DFT results

Within DFT-PBEsol, PdNi3 [No. 11] is found to have a lattice parameter along the a axis of 5.079 Å, a cell length b of 3.586 Å, a c-axis length of 5.639 Å, a ρ of 10.17 g/cm^3, a mean nearest-neighbour distance of 2.454 Å and a ∠(a, c) of the conventional cell of 116.1 deg.
Within DFT-PBEsol, Ga3NAs2 [Imm2] is found to have a lattice parameter along the a axis of 3.727 Å, a cell length b of 11.26 Å, a c-axis length of 5.219 Å, a ρ of 5.657 g/cm^3, a mean nearest-neighbour distance of 2.131 Å and a shortest interatomic distance of 1.953 Å.
ZrCo6Ge6 [No. 191] was studied in DFT (LDA), where its lattice parameter along the a axis equals 4.949 Å, its c-axis length equals 7.610 Å, its ρ equals 9.061 g/cm^3, its mean nearest-neighbour distance equals 2.404 Å and its mean separation ⟨d⟩ between germanium and its 6 closest neighbors equals 2.435 Å. Measurements on it find a = 5.061, c = 7.808 Å (single crystal, X-ray diffraction) and a density of 8.45 g/cm³.
Within PBE+D3(BJ), a C_N center in Sc3NSe3 [No. 189] (25% C doping) is found to have a lattice parameter along the a axis of 6.652 Å, a c-axis length of 3.559 Å, an average distance from the dopant site to its 3 nearest neighbors of 2.025 Å and a relative change in volume per atom of -0.141 %.
A P_S center in PdSeS [No. 29] (12.5% P doping) was studied in rev-vdW-DF2, where its lattice parameter along the a axis equals 5.766 Å, its cell length b equals 6.916 Å, its c-axis length equals 5.824 Å, its average distance from the dopant site to its 3 nearest neighbors equals 2.350 Å and its relative change in volume per atom equals -4.220 %.
Within DFT-PBEsol, a Ge_In center in a sheet of BiInS3 (site fraction 1/7) is found to have a lattice parameter along the a axis of 3.870 Å, a distance between the outermost atomic planes of 6.303 Å, an average distance from the dopant site to its 6 nearest neighbors of 2.634 Å and a relative change in area per atom of -0.947 %.
PtNiSi2 [No. 26] was studied in DFT-PBEsol, where its lattice parameter along the a axis equals 3.450 Å, its cell length b equals 5.771 Å, its c-axis length equals 5.344 Å, its ρ equals 9.673 g/cm^3, its mean nearest-neighbour distance equals 2.316 Å and its shortest interatomic distance equals 2.295 Å.
Within DFT-PBEsol, a P_Te center (next to 1 Cu and 3 Ga) in CuGaTe2 (copper gallium ditelluride) [No. 160] (7.14% P doping) is found to have a lattice parameter along the a axis of 4.195 Å, a c-axis length of 20.57 Å, an average distance from the dopant site to its 4 nearest neighbors of 2.351 Å and a relative change in volume per atom of -2.899 %.
A Li_Mg center in SrMg2As2 [No. 164] (1 in every 12, with -3% equibiaxial strain parallel to (0001) in the ordered crystal's frame) was studied in DFT-PBE, where its lattice parameter along the a axis equals 4.311 Å, its c-axis length equals 7.572 Å, its average distance from the dopant site to its 4 nearest neighbors equals 2.663 Å and its relative change in volume per atom equals -0.001 %.
An As_S center in WMo3STe7 [No. 6] (site fraction 1/4) was studied in PBE+D3(BJ), where its lattice parameter along the a axis equals 6.303 Å, its cell length b equals 3.418 Å, its c-axis length equals 13.26 Å, its average distance from the dopant site to its 3 nearest neighbors equals 2.542 Å and its relative change in volume per atom equals -0.414 %.
Within DFT-r2SCAN, a Ga_Co center (6-fold site) in Co9S8 (nonacobalt octasulfide) [No. 139] (site fraction 1/18) is found to have a lattice parameter along the a axis of 6.964 Å, a c-axis length of 9.848 Å, an average distance from the dopant site to its 6 nearest neighbors of 2.474 Å and a relative change in volume per atom of 4.077 %.
Within DFT-PBEsol, a Pb_Al center (next to 3 As and 1 P) in ordered AlP0.5As0.5 [No. 160] (+0.5% biaxial strain in the (0001) plane (cubic {111}), 1 in 14 substituted) is found to have a lattice parameter along the a axis of 3.961 Å, a c-axis length of 19.59 Å, an average distance from the dopant site to its 4 nearest neighbors of 2.706 Å and a relative change in volume per atom of 1.582 %.
A P_C center in zinc-blende germanium carbide [No. 216] (25% P doping) was studied in DFT-r2SCAN, where its lattice parameter along the a axis equals 4.806 Å, its average distance from the dopant site to its 4 nearest neighbors equals 2.317 Å and its relative change in volume per atom equals 16.21 %.
BaZn2P2 [I4/mmm] was studied in DFT-PBEsol, where its lattice parameter along the a axis equals 3.970 Å, its c-axis length equals 13.02 Å, its ρ equals 5.340 g/cm^3, its mean nearest-neighbour distance equals 2.633 Å and its shortest interatomic distance equals 2.456 Å. In the lab, it shows a = 4.019, c = 13.228 Å (diffraction).
Within rev-vdW-DF2, WMo3Se4Te4 [Pm] is found to have a lattice parameter along the a axis of 5.916 Å, a cell length b of 3.420 Å, a c-axis length of 13.63 Å and a ∠(a, c) of the conventional cell of 90.02 deg.
Sr2MgWO6 (strontium magnesium tungstate) [No. 87] was studied in DFT-PBE, where its lattice parameter along the a axis equals 5.627 Å, its c-axis length equals 8.052 Å, its ρ equals 6.245 g/cm^3, its mean nearest-neighbour distance equals 2.092 Å and its shortest interatomic distance equals 1.939 Å. In experiments on Sr2MgWO6 (I4/m), a = 5.585, c = 7.946 Å (powder X-ray diffraction).
Within DFT-PBE, hexagonal-diamond Ge [P63/mmc] is found to have a lattice parameter along the a axis of 4.063 Å, a c-axis length of 6.697 Å, a ρ of 5.038 g/cm^3, a mean nearest-neighbour distance of 2.492 Å and a d_min (non-H atoms only) of 2.492 Å. Experiment gives Ge (Fd-3m) a density of 5.33 g/cm³ (300 K). Experiment gives Ge (P63/mmc) a = 3.986, c = 6.577 Å (nanostructure, synchrotron X-ray diffraction).
A Bi_V center in HfVTe4 [No. 10] (site fraction 1/4) was studied in rev-vdW-DF2, where its lattice parameter along the a axis equals 6.545 Å, its cell length b equals 3.919 Å, its c-axis length equals 6.751 Å, its average distance from the dopant site to its 6 nearest neighbors equals 3.070 Å and its relative change in volume per atom equals 5.407 %.
Within DFT-PBEsol, ZrSiC2 [No. 160] is found to have a lattice parameter along the a axis of 3.286 Å, a c-axis length of 16.86 Å, a ρ of 4.529 g/cm^3, a mean nearest-neighbour distance of 1.972 Å and a shortest interatomic distance of 1.899 Å.
hexagonal GeSb4Te7 [P-3m1] was studied in r²SCAN+rVV10, where its lattice parameter along the a axis equals 4.269 Å and its c-axis length equals 24.07 Å. In the lab, GeSb4Te7 (P-3m1) shows a = 4.21, c = 23.65 Å (hexagonal).
Pt3NiSi4 [Pm] was studied in DFT-PBEsol, where its lattice parameter along the a axis equals 5.443 Å, its cell length b equals 3.537 Å, its c-axis length equals 5.879 Å, its ρ equals 11.10 g/cm^3, its mean nearest-neighbour distance equals 2.372 Å and its mean separation ⟨d⟩ between nickel and its 10 closest neighbors equals 2.570 Å.
Within DFT-PBE, Sc2Al [P63/mmc] is found to have a lattice parameter along the a axis of 4.900 Å and a c-axis length of 6.160 Å. Experimentally, Sc2Al (P63/mmc) has a = 4.888, c = 6.166 Å (Ni2In type, powder, X-ray diffraction).
Within DFT-PBEsol, a Ni_Fe center in CoFe [No. 166] (site fraction 1/16) is found to have a lattice parameter along the a axis of 2.491 Å, a c-axis length of 12.07 Å, an average distance from the dopant site to its 12 nearest neighbors of 2.460 Å and a relative change in volume per atom of -0.314 %.
A Ga_Ge center (next to 3 Se) in a sheet of Ge3SSeTe (site fraction 1/12) was studied in rev-vdW-DF2, where its lattice parameter along the a axis equals 3.850 Å, its distance between the outermost atomic planes equals 9.172 Å, its average distance from the dopant site to its 3 nearest neighbors equals 2.795 Å and its relative change in area per atom equals -0.052 %.
Mn3Ir [No. 194] was studied in DFT (LDA), where its lattice parameter along the a axis equals 5.070 Å, its c-axis length equals 3.961 Å, its ρ equals 13.45 g/cm^3, its mean nearest-neighbour distance equals 2.412 Å and its shortest interatomic distance equals 2.377 Å. Measurements on Mn3Ir (L12 (AuCu3 type), Pm-3m) find a density of 11070 kg/m³.
α-cristobalite germanium(IV) oxide was studied in DFT-PBEsol, where its lattice parameter along the a axis equals 4.961 Å and its c-axis length equals 7.166 Å. Experiment gives GeO2 (P41212) a = 4.99, c = 7.06 Å (α-cristobalite type).
TiNbInC [P-6m2] was studied in DFT-PBE, where its lattice parameter along the a axis equals 3.144 Å and its c-axis length equals 14.47 Å.
Within DFT-PBE, TiNbGe2Si2 [C2] is found to have a lattice parameter along the a axis of 4.934 Å, a cell length b of 8.524 Å, a c-axis length of 5.021 Å, a ρ of 6.168 g/cm^3, a mean nearest-neighbour distance of 2.598 Å and a ∠(a, c) of the conventional cell of 119.2 deg.
In2GaAlN4 [No. 156] was studied in DFT-PBEsol, where its lattice parameter along the a axis equals 3.336 Å and its c-axis length equals 21.84 Å.
Within DFT-PBEsol, Cs2AgInBr3Cl3 [No. 42] is found to have a lattice parameter along the a axis of 10.45 Å, a cell length b of 10.87 Å and a c-axis length of 10.66 Å.
Within DFT-r2SCAN, a P_Si center (site 4 of 7) in ordered Ge0.125Si0.875 [No. 6] (14.3% P doping) is found to have a lattice parameter along the a axis of 6.208 Å, a cell length b of 3.847 Å, a c-axis length of 6.696 Å, an average distance from the dopant site to its 4 nearest neighbors of 2.339 Å and a relative change in volume per atom of -1.969 %.
A Ga_Al center (14-fold site) in Ni3CuAl4 [No. 166] (6.25% Ga doping) was studied in DFT-PBEsol, where its lattice parameter along the a axis equals 4.077 Å, its c-axis length equals 19.99 Å, its average distance from the dopant site to its 14 nearest neighbors equals 2.660 Å and its relative change in volume per atom equals 0.046 %.